Calculated properties

Formula; Symmetry; System; expt.; Theory; Remark; Result
Mg2Zn3STe4; R3m, No. 160; -; -; PBEsol; -; CBM effective mass 0.16 mₑ
rhombohedral Bi2Te3; -; -; thermal conductivity = 1.29 W/(m K) (single crystal, along c); rVV10; doubtful; lattice contribution to the c-axis thermal conductivity at 300 K 0.831 W/(m·K)
Hf3Ge3N8; R-3m, No. 166; -; -; SevenNet-l3i5 (machine-learned potential); -; E_form -0.7 eV atom⁻¹
Mn5Al; P4/mmm, No. 123; -; -; r²SCAN; doubtful; "D_calc 6.362 g/cm³; nearest-neighbor distance averaged over all atoms 2.555 Å; cell parameter a 2.988 Å; lattice parameter c 8.819 Å; average distance from the Mn site to its first coordination shell 2.674 Å"
NaBrF2; P6_3/mmc, No. 194; at 16 GPa; -; r²SCAN; doubtful; static k value 5
CdAgCu; I4mm; -; -; SOGGA; doubtful; mean Fermi speed 12.45 10⁵ m/s
SrRh2B2N; I4/mmm, No. 139; -; -; r²SCAN; without LO-TO splitting; highest optical phonon frequency at Γ 1168 cm^-1
MnAl2; P6/mmm; -; -; PBEsol; not the ground state; V/N 13 A^3/atom
SnGe5; P3m1; -; -; r²SCAN; -; V/N 25 A^3/atom
Rh5Pb3; Cmmm, No. 65; -; -; PET-OMat-S (machine-learned potential); -; min. optical phonon freq. at Γ (imag. as negative) 62.25 cm^-1
BaAgSbSe3; P21/m; -; -; HSE06; -; calculated minimum direct band gap 1.347 eV
HfAuAl; Amm2, No. 38; -; -; mBEEF; -; V/N 18 A^3/atom
BaLaNO; Cm, No. 8; -; -; LDA; -; calculated Eg 0.9 eV
Na4Au2PBi; Amm2, No. 38; -; -; PBEsol; doubtful: the gap is so narrow that the bands may be inverted; CBM effective mass 0.10 mₑ
ScVN2; R-3m, No. 166; -; -; PET-MAD-S 1.6 (machine-learned potential); -; E_form -1.7 eV atom⁻¹
rock-salt ZrN; -; -1.2% uniaxial strain along [001]; unstrained ZrN (Fm-3m): volume = 11.99 Å³/atom (diffraction); revTPSS; -; V/N 12 A^3/atom
CuAu2NiIn; P3m1; -; -; BEEF-vdW; -; E_form 0.1 eV atom⁻¹
NbWIr2; Pmmm, No. 47; -; -; AM05; -; V/N 15 A^3/atom
Mg2NbPd3; P4/mmm, No. 123; -; -; r2SCAN-L; -; DOS near EF (about ±0.4 eV) 0.463 states/eV per atom
Cs2RbRhF6; R-3, No. 148; -; -; HSE06; -; calculated minimum direct band gap 4.739 eV
Ca2InIO6; R3, No. 146; -; -; r²SCAN; doubtful; harmonic mean of the directional hole effective masses 2.977 mₑ
Mg2ZnCu2O5; Imm2, No. 44; -; -; HSE06; -; maximum atom-resolved spin moment 0.788 μ_B
MgV2S5O; Cm, No. 8; -; -; r²SCAN; -; "mean O NN distance 1.907 Å; mean S NN distance 2.153 Å"
Ag2ScGaSe4; I-4; -; -; HSE06; -; calculated minimum direct band gap 2.498 eV
Hf4RhZn; P4/mmm, No. 123; -; -; r²SCAN; -; "DOS near EF (about ±0.2 eV) 0.574 states/eV per atom; isotropically averaged Drude plasma energy 4.050 eV; Drude plasma frequency for light polarized in the basal plane 4.499 eV; c-axis Drude plasma frequency 2.953 eV; ⟨ρλ⟩ (orientational average) 14.40 10⁻¹⁶ Ω m²; ρλ figure of merit for basal-plane transport 11.87 10⁻¹⁶ Ω m²"
Cs2RbGaF6; C2/m; -; -; r²SCAN; -; E_form -3.1 eV atom⁻¹
rhombohedral Sb2Te3; R-3m, No. 166; +1.6% uniaxial strain along [1-100]; -; HSE06+D3(BJ); -; "strain energy Es 1.932 meV atom⁻¹; axial stress under uniaxial loading (tensile positive) 1.140 GPa"
Pb3CdSTe3; Amm2, No. 38; -; -; PBEsol; without LO-TO splitting; highest optical phonon frequency at Γ 200 cm^-1
GaGe5; P-6m2, No. 187; -; -; SevenNet-l3i5 (machine-learned potential); without LO-TO splitting; highest optical phonon frequency at Γ 97 cm^-1
Ag2GeSn; P4/mmm; -; -; r2SCAN+SOC; -; V/N 20 A^3/atom
Pd2CdZn6; P-62m; -; -; rev-vdW-DF2; -; E_form -0.2 eV atom⁻¹
ordered In0.25Ga0.75Sb; R3m, No. 160; -; In0.25Ga0.75Sb (alloy, F-43m): band gap = 0.5 eV (polycrystal, 300 K, electrical and optical); TPSS; -; calculated Eg 0.0 eV